Crystal	Symmetry	System	Functional	Remark	Result	observed
cubic AlP	-	+1% [110] uniaxial strain	DFT-PBEsol	-	energy relative to the unstrained structure 0.772 meV atom⁻¹; uniaxial stress (tension positive) 1.202 GPa	-
ordered PbGe₀.₂₅Sn₀.₇₅	Amm2	(010) in-plane biaxial strain of -0.8%	DFT-HSE06	-	electronic DOS in a window of about ±0.2 eV centered on the Fermi energy 0.108 states/eV per atom; energy relative to the unstrained structure 1.060 meV atom⁻¹; average in-plane stress (tensile positive) -0.581 GPa	-
CaMgGe	F-43m	-	DFT-HSE06	-	calculated minimum vertical band gap 1.734 eV	-
CaTiTeO₆	P312	-	SevenNet-0 (machine-learned potential)	-	ΔE_f -2.28 eV/atom	-
Ta₃Ru	Immm	-	r2SCAN+SOC	-	volume 16.7 Å^3/atom	-
InZn₂	C2/m	-	DFT (LDA)	doubtful	average band velocity magnitude at E_F 15.10 10⁵ m/s	-
WSe₃	Pm3̄m	(001) in-plane biaxial strain of +0.8%	DFT-HSE06	-	average in-plane stress (tensile positive) 1.379 GPa	-
Mg₂SnGeN₄	Pmn2₁	-	DFT-r2SCAN	-	volume 12.7 Å^3/atom	-
Li₁₀N₃Br	P6̄m2	biaxially strained by +2% in the (0001) plane, cell otherwise fixed	MACE-MPA-0+D3(BJ) (machine-learned potential)	-	energy relative to the unstrained structure 3.514 meV atom⁻¹; average in-plane stress (tensile positive) 2.186 GPa	-
Mg₂LaPt₂	I4/mmm	-	PET-OMat-S (machine-learned potential)	-	minimum optical phonon frequency ω_min at the Γ point (imaginary modes negative) 70.94 cm-1	-
CaInSCl	R3m	-	r2SCAN+rVV10	-	ΔE_f -1.79 eV/atom	-
IrPt₄Al₅	P4/m	-	DFT-HSE06	doubtful: it includes the strain energy of another functional's geometry	ΔE_f -1.09 eV/atom	-
Ag₃AlB₈	P6/mmm	-	DFT (LDA)	-	volume 9.5 Å^3/atom	-
CsNaCdSnS4	I-4	-	PET-OMAD-S (machine-learned potential)	-	C44 10.91 GPa; ν_VRH 0.320; aggregate compressional wave velocity V_P 3.297 km/s; transverse wave speed c_T in a polycrystalline solid 1.698 km/s; θ_D from elastic constants 186.0 K	-
NaBeAs	P6̄m2	in the NaBeP lattice	DFT-r2SCAN	without LO-TO splitting	highest optical phonon frequency at Γ 681 cm-1	-
AgYSSe	R3m	-	HSE06+BSE	-	refractive index at λ = 589 nm from the Bethe–Salpeter equation 3.030	-
TiSi₅C₆	P3m1	-	r2SCAN+D3(BJ)	-	ΔE_f -0.32 eV/atom	-
VTiGe	P6̄2m	-	BLYP	-	electronic DOS in a window of about ±0.2 eV centered on the Fermi energy 0.846 states/eV per atom	-
LuHAt₂	P6₃/mmc	-	rVV10	without LO-TO splitting	highest optical phonon frequency at Γ 843 cm-1	-
NaSrTlCl₆	P312	-	DFT-PBEsol	-	volume 28.8 Å^3/atom	-
AgZr₂Sn	I4/mmm	-	DFT-HSE06	without LO-TO splitting	highest optical phonon frequency at Γ 200 cm-1	-
PbSnSSe	R3m	-	rev-vdW-DF2	-	minimum optical phonon frequency ω_min at the Γ point (imaginary modes negative) 14.25 cm-1	-
KAlSe₂	I4̄2d	-	DSH	-	calculated E_g 4.58 eV	-
orthorhombic CsPbBr₃	-	-	DFT-PBEsol	-	volume 36.7 Å^3/atom	volume 39.83 Å³/atom (diffraction)
Ta2Co3Ni	R-3m	-	DFT-r2SCAN	-	mass density 13.34 g/cm³; nearest-neighbor distance averaged over all atoms 2.481 Å; lattice constant a 4.740 Å; length of lattice vector c 11.47 Å; mean interatomic distance between cobalt and its 6 nearest neighbouring atoms 2.364 Å; mean interatomic distance between nickel and its 6 nearest neighbouring atoms 2.350 Å	-
RbNaTa₂O₆	Fm3̄m	-	DFT-HSE06	-	volume 12.7 Å^3/atom	-
AgCu₂Ga	P6̄m2	-	DFT-PBEsol	without LO-TO splitting	highest optical phonon frequency at Γ 236 cm-1	-
Pt₂SiGe₂	Cm	-	DFT-PBEsol	-	volume 18.1 Å^3/atom	-
Cs2NaLiZn2O4	Cm	-	DFT-PBEsol	doubtful	direction-averaged hole mass m_h (harmonic mean) 1.388 m₀	-
IrCuGaAl	Cmme	-	vdW-DF3-opt1	doubtful: it includes the strain energy of another functional's geometry	ΔE_f -0.51 eV/atom	-
MoPt2Co	P4/mmm	-	DFT-HSE06	-	net spin moment 0.59 μ_B/atom	-
Cs₂TaOI₄Br	I4mm	-	OFR2	-	effective mass of electrons 0.85 m₀	-